{"formula": "Ta₂W", "sg": "No. 139", "xc": "WC", "calculated energy gap [eV]": 0.00}
{"formula": "CaZrN₂", "sg": "No. 166", "xc": "HSE", "calculated energy gap [eV]": 1.38}
{"formula": "ordered Sn₀.₂₅Si₀.₇₅O₂", "sg": "No. 10", "xc": "HSE", "calculated energy gap [eV]": 5.13}
{"formula": "ZnSiSb2", "sg": "I-42d", "case": "+0.5% biaxial strain in the (100) plane", "xc": "r²SCAN", "calculated energy gap [eV]": 0.83}
{"formula": "LaPtBiO₆", "sg": "No. 149", "xc": "HSE", "calculated energy gap [eV]": 2.93}
{"formula": "bromellite (beryllium oxide)", "case": "uniaxial strain ε = -1.5% along [0001]", "measured": "unstrained BeO (wurtzite, P63mc): band gap 10.5 eV (approximate value)", "xc": "B3PW91", "calculated energy gap [eV]": 9.89}
{"formula": "BaRhSi₂", "sg": "No. 166", "xc": "SOGGA11", "calculated energy gap [eV]": 0.00}
{"formula": "Ag2InBSe4", "sg": "I-4", "xc": "PBE0-1/3", "calculated energy gap [eV]": 2.78}
{"formula": "ScAgZnAl", "sg": "No. 216", "case": "biaxial ε_∥ = +3%, (001) plane", "xc": "HSE", "calculated energy gap [eV]": 0.00}
{"formula": "PbCd₂Te₃", "sg": "No. 31", "xc": "r2SCAN+rVV10", "calculated energy gap [eV]": 1.49}
{"formula": "In₂AlN₃", "sg": "No. 119", "case": "biaxial ε_∥ = -0.75%, (001) plane", "xc": "GGA-PBEsol", "calculated energy gap [eV]": 0.46}
{"formula": "KAuICl", "sg": "No. 8", "xc": "optB88-vdW", "calculated energy gap [eV]": 2.70}
{"formula": "HfTiCN", "sg": "P2/m", "xc": "TM", "calculated energy gap [eV]": 0.00}
{"formula": "RbK₂WS₄", "sg": "No. 121", "xc": "HSE", "calculated energy gap [eV]": 0.00}
{"formula": "ZnPbP₂", "sg": "No. 122", "case": "biaxial ε_∥ = +1%, (001) plane", "xc": "r2SCAN+rVV10", "remark": "doubtful: the gap is so narrow that the bands may be crossed or inverted", "calculated energy gap [eV]": 0.09}
{"formula": "scandium vanadate", "sg": "No. 13", "case": "3 GPa", "measured": "ScVO4 (I41/amd) at ambient pressure: optical gap 3.49 eV (77 K, lowest band of the luminescence excitation spectrum)", "xc": "HSE", "calculated energy gap [eV]": 3.37}